Simulation summary

Within PBE+U, As₆Gd₅Mg₂ (space group Pbam) is found to have a formation energy from the elements of -1.1 eV atom⁻¹.

N₂NbV (space group Pmm2) (+1.6% (001) biaxial strain, out-of-plane dimension fixed) was studied in SevenNet-l3i5 (machine-learned potential), where its elastic strain energy equals 10.10 meV atom⁻¹ and its mean biaxial stress (tension positive) equals 9.651 GPa.

Ti2Ta2NbNi5 (space group P4/mmm) was studied in GGA-PBE, where its D(E) averaged from about 0.2 eV below to about 0.2 eV above E_F equals 1.034 states/eV per atom.

Within GGA-PBEsol, SrAl2HfO6 (space group Imm2) is found to have a lattice constant a of 5.308 Å, a lattice parameter b of 7.416 Å, a cell length c of 5.209 Å, a theoretical density of 6.738 g/cc and a mean nearest-neighbour distance of 1.952 Å.

Within r²SCAN, m-HfO₂ is found to have an energy relative to the fluorite phase of -83.71 meV atom⁻¹.

Within HSE, ordered InP₀.₂As₀.₈ (space group I4̄m2) (under uniaxial strain of +3% in the [110] direction) is found to have a calculated E_g of 0.4 eV.

CHfSi₂Te₈ (space group P3m1) was studied in PET-OMAD-S (machine-learned potential) (remark: doubtful: it includes the strain energy of another functional's geometry), where its formation energy from the elements equals 0.6 eV atom⁻¹.

Within GGA-PBE, InGaNAs (space group R3m) (+1.5% shear strain between [0001] and [1-100]) (remark: doubtful: the k-mesh, or the interpolation on it, may be too coarse) is found to have a D(E) averaged from about 0.2 eV below to about 0.2 eV above E_F of 0.109 states/eV per atom.

VNbC2 (space group Imma) was studied in PET-OMat-S (machine-learned potential), where its bulk elastic modulus equals 284 GPa.

AuPb₄ (space group Ccce) (initial space group Ccce) was studied in AM05 (remark: doubtful: it includes the strain energy of another functional's geometry), where its formation energy from the elements equals 0.0 eV atom⁻¹.

An isolated sheet of AsGaP₂ (-0.75% uniaxial strain along the shortest lattice vector) was studied in PET-OMAD-S+D3(BJ) (machine-learned potential), where its elastic strain energy equals 0.525 meV atom⁻¹ and its σ_2D (uniaxial, tensile positive) equals -0.615 N/m.

Ni₃Pd (space group Cmmm) was studied in GGA-PBEsol, where its total magnetic moment per atom equals 0.5 Bohr magnetons per atom. As measured, Ni0.75Pd0.25 (alloy, Fm-3m) has a saturation moment per atom of 0.59 μB.

WMoSe4 (space group P-6m2) (+2.4% biaxial strain in the (0001) plane, other dimensions held) was studied in PBE+D3(BJ) (remark: doubtful), where its static dielectric constant ε_0 equals 14.

SrAl2TiO6 (space group R32) was studied in GGA-PBEsol, where its mean atomic volume equals 10 Å³ per atom.

CdO₆Sn₂Zn (space group R3) was studied in GGA-PBEsol, where its harmonic average of the effective mass of holes over crystal directions equals 2.376 m₀, its arithmetic mean of the Voigt and Reuss shear moduli equals 44.95 GPa, its Hill-averaged Young's modulus equals 122.5 GPa, its second-order elastic constant C11 equals 276.1 GPa and its second-order elastic constant C12 equals 143.6 GPa.

Within GFN1-xTB (tight binding), Al₃As₂P (space group P3m1) (+2.4% (0001) biaxial strain, out-of-plane dimension fixed) is found to have an elastic strain energy of 11.79 meV atom⁻¹ and a mean biaxial stress (tension positive) of 3.410 GPa.